Simulation summary

1. Ba1 Cu3 O5 Sr1 in Amm2: DFT (PBEsol) lattice constant a 3.635 Å, b lattice parameter 3.940 Å, unit-cell edge length c 19.29 Å, density 5.956 g/cm3, nearest-neighbor distance averaged over all atoms 2.045 Å
2. O1 Sc6 in P$\bar{3}$1m, at 1.5 GPa: DFT (r2SCAN) lattice constant a 5.666 Å, unit-cell edge length c 5.180 Å, density 3.295 g/cm3, nearest-neighbor distance averaged over all atoms 2.231 Å, shortest Sc–neighbor distance in the first coordination shell 2.231 Å, d$_{max}$ from Sc to its first coordination shell 2.231 Å
3. La2 Mg1 Zn1 in Fm$\bar{3}$m: DFT (PBEsol) lattice constant a 7.581 Å, density 5.602 g/cm3, nearest-neighbor distance averaged over all atoms 3.283 Å
4. Rb1 S1 Tl1 in P3m1: DFT (r2SCAN) lattice constant a 4.335 Å, unit-cell edge length c 6.364 Å, density 5.162 g/cm3, nearest-neighbor distance averaged over all atoms 2.985 Å, average nearest-neighbor distance around Rb (CN = 3) 3.200 Å
5. GaAl5P5As in Cm, at 1 GPa: DFT (r2SCAN) lattice constant a 16.89 Å, b lattice parameter 3.883 Å, unit-cell edge length c 7.765 Å, density 2.910 g/cm3, nearest-neighbor distance averaged over all atoms 2.366 Å, shortest Al–neighbor distance in the first coordination shell 2.358 Å
6. Pb2SeTe in R-3m: DFT (PBEsol) lattice constant a 4.434 Å, unit-cell edge length c 21.71 Å, density 8.369 g/cm3, nearest-neighbor distance averaged over all atoms 3.102 Å
7. Hf2 Rh1 Zr1 in P4/mmm, +1.6% uniaxial strain along [110]: DFT (r2SCAN) lattice constant a 3.294 Å, unit-cell edge length c 7.319 Å, density 11.53 g/cm3, nearest-neighbor distance averaged over all atoms 2.873 Å, shortest Zr–neighbor distance in the first coordination shell 3.095 Å, d$_{max}$ from Zr to its first coordination shell 3.659 Å
8. Cd3 Mg1 S4 in P3m1: hybrid DFT (HSE06) lattice constant a 4.135 Å, unit-cell edge length c 13.40 Å, density 4.100 g/cm3, nearest-neighbor distance averaged over all atoms 2.511 Å
9. C4 F12 P2 in P$\bar{1}$, at 0.5 GPa: r2SCAN+D3(BJ) lattice constant a 4.968 Å, b lattice parameter 6.605 Å, unit-cell edge length c 7.893 Å, density 2.434 g/cm3, nearest-neighbor distance averaged over all atoms 1.401 Å, shortest P–neighbor distance in the first coordination shell 1.904 Å [expt.: C4 F12 P2 (P-1): a = 5.297, b = 6.816, c = 8.028 Å (173 K, X-ray structure determination, on the paper's own axes)]
10. Bi3S3O2 in I4/mmm, +1.6% biaxial strain in the (001) plane: r2SCAN+D3(BJ) lattice constant a 3.996 Å, unit-cell edge length c 41.94 Å, density 7.490 g/cm3, nearest-neighbor distance averaged over all atoms 2.413 Å, shortest Bi–neighbor distance in the first coordination shell 2.350 Å, d$_{max}$ from Bi to its first coordination shell 2.843 Å [expt.: unstrained Bi3S3O2 (I4/mmm): a = 3.967, c = 41.285 Å (diffraction)]
11. As1 B2 Sb1 in R3m, +0.8% biaxial strain in the (0001) plane: DFT (r2SCAN) lattice constant a 3.587 Å, unit-cell edge length c 17.43 Å, density 5.602 g/cm3, nearest-neighbor distance averaged over all atoms 2.129 Å, shortest As–neighbor distance in the first coordination shell 2.061 Å, d$_{max}$ from As to its first coordination shell 2.173 Å
12. F6 N1 O2 P1 in Cmmm, at 1 GPa: HSE06+D3 lattice constant a 6.446 Å, unit-cell edge length c 5.232 Å, density 2.740 g/cm3, nearest-neighbor distance averaged over all atoms 1.463 Å, shortest P–neighbor distance in the first coordination shell 1.601 Å, d$_{max}$ from P to its first coordination shell 1.616 Å
13. Pb4 S2 Se1 Te1 in I$\bar{4}$m2, at 1 GPa: hybrid DFT (HSE06) lattice constant a 6.153 Å, unit-cell edge length c 12.21 Å, density 7.900 g/cm3, nearest-neighbor distance averaged over all atoms 2.964 Å, shortest Se–neighbor distance in the first coordination shell 3.081 Å, d$_{max}$ from Se to its first coordination shell 3.138 Å
14. FeSi in Pm-3m: DFT (r2SCAN) lattice constant a 2.728 Å, density 6.861 g/cm3, nearest-neighbor distance averaged over all atoms 2.363 Å, shortest Fe–neighbor distance in the first coordination shell 2.363 Å, d$_{max}$ from Fe to its first coordination shell 2.363 Å [expt.: FeSi (P213): density 6.1 g/cm³ (300 K); FeSi (Pm-3m): a = 2.77 Å (film, X-ray diffraction)]
15. Co2 Ge2 La1 in I4/mmm: DFT (r2SCAN) lattice constant a 4.026 Å, unit-cell edge length c 10.49 Å, density 7.854 g/cm3, nearest-neighbor distance averaged over all atoms 2.506 Å [expt.: a = 4.11, c = 10.26 Å (powder X-ray diffraction)]
16. wurtzite CdS in P63mc, -1% uniaxial strain along [1-100]: DFT (r2SCAN) lattice constant a 4.142 Å, unit-cell edge length c 6.789 Å, density 4.722 g/cm3, nearest-neighbor distance averaged over all atoms 2.543 Å, shortest S–neighbor distance in the first coordination shell 2.543 Å, d$_{max}$ from S to its first coordination shell 2.551 Å [expt.: unstrained CdS (P63mc): a = 4.136, c = 6.714 Å; unstrained CdS (hexagonal, P63mc): density 4.82 g/cm³ (298 K)]
17. Co2 Si2 Ta1 in Fmmm: DFT (r2SCAN) lattice constant a 5.078 Å, b lattice parameter 5.080 Å, unit-cell edge length c 9.651 Å, density 9.472 g/cm3, nearest-neighbor distance averaged over all atoms 2.315 Å, average nearest-neighbor distance around Ta (CN = 16) 2.897 Å
18. B2 PdCu, -1.5% biaxial strain in the (111) plane: DFT (r2SCAN) lattice constant a 2.962 Å, density 10.87 g/cm3, nearest-neighbor distance averaged over all atoms 2.550 Å, shortest Cu–neighbor distance in the first coordination shell 2.550 Å, d$_{max}$ from Cu to its first coordination shell 2.611 Å, lattice strain perpendicular to the (111) planes 1.168 % [expt.: unstrained PdCu (CsCl type, Pm-3m): a = 2.99 Å]
19. HfPt2Se5Te in P3m1, -2.4% biaxial strain in the (0001) plane: r2SCAN+D3(BJ) lattice constant a 3.686 Å, unit-cell edge length c 17.85 Å, density 8.627 g/cm3, nearest-neighbor distance averaged over all atoms 2.572 Å, shortest Hf–neighbor distance in the first coordination shell 2.651 Å, d$_{max}$ from Hf to its first coordination shell 2.657 Å
20. Ge2 Si2 Sn1 in Cm, at 0.5 GPa: DFT (r2SCAN) lattice constant a 13.45 Å, b lattice parameter 4.052 Å, unit-cell edge length c 9.931 Å, density 4.503 g/cm3, nearest-neighbor distance averaged over all atoms 2.433 Å, shortest Si–neighbor distance in the first coordination shell 2.380 Å
21. Al1 As7 Ga3 In3 in R3m: DFT (PBEsol) lattice constant a 4.132 Å, unit-cell edge length c 71.07 Å, density 5.239 g/cm3, nearest-neighbor distance averaged over all atoms 2.496 Å
22. FeSi2 in Fm-3m: DFT (r2SCAN) lattice constant a 5.343 Å, density 4.877 g/cm3, nearest-neighbor distance averaged over all atoms 2.314 Å [expt.: a = 5.43 Å (γ, cubic CaF2 type, metastable phase); FeSi2 (β, Cmce): density 4.93 g/cm³ (300 K)]
23. NaBiF4 in P4/mmm: hybrid DFT (HSE06) lattice constant a 3.935 Å, unit-cell edge length c 5.586 Å, density 5.912 g/cm3, nearest-neighbor distance averaged over all atoms 2.386 Å
24. magnesium telluride (MgTe) in R$\bar{3}$m: HSE06+D3 lattice constant a 4.615 Å, unit-cell edge length c 21.42 Å, density 3.831 g/cm3, nearest-neighbor distance averaged over all atoms 2.777 Å, shortest Te–neighbor distance in the first coordination shell 2.777 Å, d$_{max}$ from Te to its first coordination shell 2.881 Å [expt.: MgTe (wurtzite, P63mc): density 3.85 g/cm³]
25. CeSH in P63/mmc: DFT (PBEsol) lattice constant a 3.881 Å, unit-cell edge length c 7.297 Å, density 6.042 g/cm3, nearest-neighbor distance averaged over all atoms 2.457 Å
26. beta-tungsten monoboride in Cmcm, +1% uniaxial strain along [001]: DFT (r2SCAN) lattice constant a 3.155 Å, b lattice parameter 8.429 Å, unit-cell edge length c 3.125 Å, density 15.56 g/cm3, nearest-neighbor distance averaged over all atoms 2.102 Å, shortest W–neighbor distance in the first coordination shell 2.328 Å [expt.: WB (Cmcm): a = 3.135, b = 8.454, c = 3.066 Å (on the paper's own axes); unstrained WB (β, Cmcm): density 16 g/cm³]
27. Hf1 Mo1 Ni1 Zr1 in P4mm: DFT (r2SCAN) lattice constant a 3.287 Å, unit-cell edge length c 6.385 Å, density 10.21 g/cm3, nearest-neighbor distance averaged over all atoms 2.811 Å, average nearest-neighbor distance around Mo (CN = 14) 3.011 Å
28. Cs1 Nb1 Rb2 Se3 Te1 in Cm, +2% uniaxial strain along [010]: hybrid DFT (HSE06) lattice constant a 9.067 Å, b lattice parameter 11.09 Å, unit-cell edge length c 7.734 Å, density 3.851 g/cm3, nearest-neighbor distance averaged over all atoms 2.830 Å, shortest Rb–neighbor distance in the first coordination shell 3.403 Å
29. tantalum monosulfide (TaS) in P6$_3$/mmc: DFT (r2SCAN) lattice constant a 3.248 Å, unit-cell edge length c 6.694 Å, density 11.57 g/cm3, nearest-neighbor distance averaged over all atoms 2.513 Å, average nearest-neighbor distance around Ta (CN = 6) 2.513 Å [expt.: TaS (phase not stated): density 9.2 g/cm³]
30. Cd1 Cu2 S2 Se2 Sn1 in C2, +1.5% biaxial strain in the (001) plane: DFT (r2SCAN) lattice constant a 12.70 Å, b lattice parameter 5.792 Å, unit-cell edge length c 5.632 Å, density 5.214 g/cm3, nearest-neighbor distance averaged over all atoms 2.393 Å, shortest S–neighbor distance in the first coordination shell 2.294 Å
31. vanadium pentafluoride (VF$_5$) in P4/n: HSE06+D3 lattice constant a 6.182 Å, density 2.728 g/cm3, nearest-neighbor distance averaged over all atoms 1.716 Å, d$_{max}$ from F to its first coordination shell 1.730 Å
32. Cd1 S3 Zn2 in Cc, at 8 GPa: DFT (r2SCAN) lattice constant a 6.581 Å, b lattice parameter 11.47 Å, unit-cell edge length c 6.540 Å, density 4.825 g/cm3, nearest-neighbor distance averaged over all atoms 2.297 Å, shortest Zn–neighbor distance in the first coordination shell 2.260 Å